CsF₄KO₂W in Cm
functional: HSE
theoretical E_gap: 4.58 eV

Sr2HgO3 in R-3m
functional: mTASK
m_e*: 1.26 m₀

LiZrRhSi in F-43m
functional: r²SCAN
κ_l,avg (300 K): 12.47 W m⁻¹ K⁻¹
mean κ_lat of the monoisotopic crystal at T = 300 K: 12.79 W m⁻¹ K⁻¹

Co2SnGe2 in P-3m1
functional: HSEsol
lowest ω_opt(Γ) (< 0 if imaginary): 60.37 cm^-1

AlPd₂ in I4/mmm
functional: r²SCAN
volume: 14.3 A^3/atom

ordered Si₀.₅Ge₀.₅ in P6₃mc
functional: GGA-PBEsol
remark: without LO-TO splitting
top zone-centre optical mode: 406 cm^-1
lab value: Si0.5Ge0.5 (diamond-type random alloy, Fd-3m): highest zone-centre phonon 490 cm⁻¹ (film, 300 K, Raman scattering)

Cd8S6SeTe in R3m
functional: PET-OMat-S (machine-learned potential)
c44: 14.46 GPa
ν (Hill average): 0.348
longitudinal wave velocity of the polycrystalline aggregate: 3.807 km s⁻¹
isotropic aggregate V_S: 1.838 km s⁻¹
Debye temperature Θ_D from the average sound velocity: 203.2 K

AlB2-type MgB2 in P6/mmm
functional: r²SCAN
remark: without LO-TO splitting
top zone-centre optical mode: 709 cm^-1